PBEsol gives NaInHfF6 (P312) a mean atomic volume of 18.3 Å³ per atom.

r2SCAN gives orthorhombic Ni<sub>2</sub>In (Cmcm, no. 63) a mean atomic volume of 13.5 Å³ per atom. Experimentally, Ni2In (P63/mmc) has a volume of 12.97 Å³/atom (diffraction).